Calculated properties

At the r²SCAN+rVV10 level, Sc2AcTl3Te6 [C2/m, no. 12] shows a volume of 33.9 Å3/atom. According to DFT-r2SCAN, Cr2P3 [C2/m, no. 12] has a volume of 14.6 Å3/atom. According to DFT-r2SCAN, TaRhPd [I4mm] has a volume of 15.6 Å3/atom. According to DFT-r2SCAN, CsRb2OsO4 [I-4m2] has a volume of 21.2 Å3/atom. At the DFT-r2SCAN level, β-SmB3H12 shows a volume of 11.1 Å3/atom. According to DFT-r2SCAN, Ga5Mg7 [C2/m, no. 12] has a volume of 19.7 Å3/atom. According to DFT-r2SCAN, Pb2Tl2TeO6 [C2/m, no. 12] has a volume of 19.3 Å3/atom. At the DFT-r2SCAN level, La3Au4Al4 [Immm] shows a volume of 23.0 Å3/atom. At the r²SCAN+rVV10 level, Ca5Si2Te2 [Cmce, no. 64] shows a volume of 27.5 Å3/atom. According to r²SCAN+U, PtCoF6 [R-3, no. 148] has a volume of 12.3 Å3/atom. When it is measured, the volume is 12.46 Å³/atom (diffraction). According to DFT-r2SCAN, Mg6RhPd2 [P-3m1] has a volume of 17.1 Å3/atom. According to r²SCAN+U, NaCuAsO4 [P21/c] has a volume of 12.0 Å3/atom. In experiments on NaCuAsO4 (P21/c), the volume is 12.06 Å³/atom (293 K, diffraction). According to DFT-r2SCAN, K2PF8 [C2/m, no. 12] has a volume of 16.1 Å3/atom. At the r²SCAN+rVV10 level, Al2SrBa2P4 [C2/m, no. 12] shows a volume of 26.0 Å3/atom. At the DFT-r2SCAN level, ZnAg4Sr2 [P21/m, no. 11] shows a volume of 24.4 Å3/atom. At the DFT-r2SCAN level, Au2LaBa [P4/mmm, no. 123] shows a volume of 29.4 Å3/atom.